Calculated properties

AM05 run on rock-salt TiC, uniaxial strain ∥ [001]: -0.75% finished: volume = 9.8 Å³/atom; vs experiment: unstrained TiC (Fm-3m): volume 10.13 Å³/atom (diffraction)
MACE-MPA-0 (machine-learned potential) run on Al3 Hf1 Ni1 Rh2 Ti2 in #38 finished: formation energy = -0.75 eV/atom
r2SCAN meta-GGA run on Si5 Sn1 in #156, +3% (0001) biaxial strain finished: energy relative to the unstrained cell = 22.82 meV/atom, mean in-plane stress, positive in tension = 5.189 GPa
GGA-PBEsol run on BaAl2Te2Se2 in Pnc2 finished: static dielectric constant = 10.2